r2SCAN gives Ca2Cu2Zn15 in R-3m an average volume per atom of 15.5 A^3/atom.
r2SCAN gives HfTiAuN in Cmcm an average volume per atom of 14.4 A^3/atom.
r2SCAN predicts that monoclinic intermetallic Ta4Sn in C2/m, no. 12 has an average volume per atom of 18.7 A^3/atom.
r2SCAN predicts that tetragonal intermetallic Tb2Ni2In in P4/mbm, no. 127 has an average volume per atom of 19.8 A^3/atom.
r2SCAN predicts that hexagonal Y3Mg3CuZnGa in P-6, no. 174 has an average volume per atom of 22.2 A^3/atom.
r²SCAN+U+rVV10 gives triclinic KCu2CrCl8 (potassium copper chromium chloride) in P-1, no. 2 an average volume per atom of 24.0 A^3/atom.
r²SCAN+rVV10 predicts that tetragonal Li2SrSiTe4 in I-42m, no. 121 has an average volume per atom of 29.6 A^3/atom.
r2SCAN predicts that tetragonal Ca4In2N (calcium indium nitride) in I41/amd, no. 141 has an average volume per atom of 24.9 A^3/atom.
r2SCAN gives tetragonal intermetallic Zr3Rh2 in P4/mmm, no. 123 an average volume per atom of 18.7 A^3/atom.
r2SCAN gives orthorhombic intermetallic Ca5RhPd2 in Pbam, no. 55 an average volume per atom of 25.7 A^3/atom.
r2SCAN predicts that trigonal Li3ScP2 (lithium scandium phosphide) in P-3m1, no. 164 has an average volume per atom of 14.6 A^3/atom.
r²SCAN+U+rVV10 gives TlCu2RuCl8 in P-1 an average volume per atom of 23.9 A^3/atom.
r²SCAN+rVV10 gives trigonal RbInHfCl6 (rubidium indium hafnium chloride) in P-31c, no. 163 an average volume per atom of 31.3 A^3/atom.
r2SCAN predicts that tetragonal intermetallic ZrZnAl2 in P4/mmm, no. 123 has an average volume per atom of 16.7 A^3/atom.
r2SCAN gives monoclinic KCrSnS4 (potassium chromium tin sulfide) in Pm, no. 6 an average volume per atom of 24.6 A^3/atom.
r2SCAN predicts that Rb2KCdF5 in Immm has an average volume per atom of 19.9 A^3/atom.
r2SCAN predicts that tetragonal intermetallic TiPt2Zn in I4/mmm, no. 139 has an average volume per atom of 14.7 A^3/atom.
r²SCAN+U+rVV10 gives monoclinic C6H4CuN2O10 in C2/c, no. 15 an average volume per atom of 9.6 A^3/atom. Experiment gives C6H4CuN2O10 (C2/c) a volume of 10.21 Å³/atom (293 K, diffraction).
r2SCAN predicts that tetragonal SrNi2GeAs in I4mm, no. 107 has an average volume per atom of 17.7 A^3/atom.
r2SCAN predicts that tetragonal intermetallic NbPd6Ga in P4/mmm, no. 123 has an average volume per atom of 15.0 A^3/atom.
r²SCAN+U predicts that triclinic CoInF6 (cobalt indium fluoride) in P-1, no. 2 has an average volume per atom of 13.1 A^3/atom.
r²SCAN+rVV10 gives monoclinic FeNbSe2 (iron niobium selenide) in P21/c, no. 14 an average volume per atom of 20.3 A^3/atom.
r2SCAN predicts that orthorhombic BiMg2VO6 (bismuth magnesium vanadium oxide) in Pnma, no. 62 has an average volume per atom of 13.2 A^3/atom.
r2SCAN gives tetragonal intermetallic BaSr2CaPt in P4/mmm, no. 123 an average volume per atom of 45.2 A^3/atom.
r2SCAN predicts that cubic Ba2GaIrO6 (barium gallium iridium oxide) in Fm-3m, no. 225 has an average volume per atom of 12.8 A^3/atom.
r²SCAN+rVV10 gives monoclinic K2USnSe4 (potassium uranium tin selenide) in P2/m, no. 10 an average volume per atom of 29.9 A^3/atom.
r2SCAN gives monoclinic Nd3Os2O10 (neodymium osmium oxide) in C2/m, no. 12 an average volume per atom of 12.7 A^3/atom.
r2SCAN gives monoclinic FeZr4Se8 (iron zirconium selenide) in C2/m, no. 12 an average volume per atom of 23.5 A^3/atom.
r2SCAN predicts that monoclinic Li3Mg2BrO6 in C2/m, no. 12 has an average volume per atom of 9.3 A^3/atom.
r2SCAN predicts that CaZnOS in Pnma has an average volume per atom of 17.6 A^3/atom.
r²SCAN+rVV10 gives orthorhombic PuTe2Se in Cmcm, no. 63 an average volume per atom of 28.3 A^3/atom.
r2SCAN gives orthorhombic intermetallic WPd4Cu in Pmmm, no. 47 an average volume per atom of 14.4 A^3/atom.